Q: What does PBE give for CaNb2O6 (calcium metaniobate) (C2/m)?
A: The atomic volume is 14.2 Å³/atom.
In experiments on CaNb2O6 (Pbcn), the volume is 12.41 Å³/atom (diffraction).

Q: What does r²SCAN+rVV10 give for Ti2WS8 (P21/m)?
A: The atomic volume is 18.8 Å³/atom.

Q: What does r²SCAN give for Na3VO4 (trisodium vanadate) (Pmn21)?
A: The atomic volume is 14.7 Å³/atom.

Task: estimate the r²SCAN result for Ru3Be (P4/mmm).
Answer: atomic volume 12.1 Å³/atom

Q: What does vdW-DF3-opt2 give for antifluorite lithium selenide (Fm-3m)?
A: The atomic volume is 17.7 Å³/atom.
When Li2Se (Fm-3m) is measured, the volume is 18.05 Å³/atom (diffraction).

Q: What does r²SCAN+rVV10 give for LiIn2P2 (R-3m)?
A: The atomic volume is 22.7 Å³/atom.

Q: What does r²SCAN give for D023 Cu3Zn?
A: The atomic volume is 11.9 Å³/atom.

Q: What does PBE give for NaGeP (R3m)?
A: The atomic volume is 22.5 Å³/atom.

Q: What does r²SCAN+U give for NiSiF6 (R-3)?
A: The atomic volume is 10.8 Å³/atom.

Q: What does r²SCAN+rVV10 give for K2MgMo2O8·2H2O (P-1)?
A: The atomic volume is 12.8 Å³/atom.

Task: estimate the r²SCAN+rVV10 result for CdGe5Te6 (Cm).
Answer: atomic volume 27.3 Å³/atom

Task: estimate the r²SCAN+rVV10 result for Ca3Mg2Au2Te2 (R-3m).
Answer: atomic volume 27.6 Å³/atom

Task: estimate the r²SCAN result for Ca3SbAs (R-3).
Answer: atomic volume 34.1 Å³/atom

Task: estimate the r²SCAN+rVV10 result for Sb2S6O21 (P-1).
Answer: atomic volume 13.2 Å³/atom
Measurements on Sb2S6O21 (P-1) find a volume of 13.51 Å³/atom (diffraction).

Q: What does r²SCAN give for AgGa2 (Fm-3m)?
A: The atomic volume is 19.3 Å³/atom.

Task: estimate the r²SCAN result for ZrPtAl (Pnma).
Answer: atomic volume 17.7 Å³/atom

Task: estimate the r²SCAN result for Ca4Rh3CuH12 (Im-3m).
Answer: atomic volume 9.6 Å³/atom

Task: estimate the r²SCAN+rVV10 result for HfSn2S6 (P-31m).
Answer: atomic volume 23.2 Å³/atom

Task: estimate the r²SCAN+rVV10 result for CaN2 (calcium diazenide) (C2/c).
Answer: atomic volume 12.7 Å³/atom

Q: What does rev-vdW-DF2 give for NbCl3 (P-62m)?
A: The atomic volume is 24.8 Å³/atom.

Task: estimate the r²SCAN result for Mg2Pd5Pb (P4/mmm).
Answer: atomic volume 16.4 Å³/atom

Q: What does r²SCAN+rVV10 give for Sb3S4Cl (P21/m)?
A: The atomic volume is 25.5 Å³/atom.

Task: estimate the r²SCAN result for Tb2(AsO4)(PO4) (Pc).
Answer: atomic volume 11.9 Å³/atom

Task: estimate the r²SCAN result for LiSrN2 (Amm2).
Answer: atomic volume 13.2 Å³/atom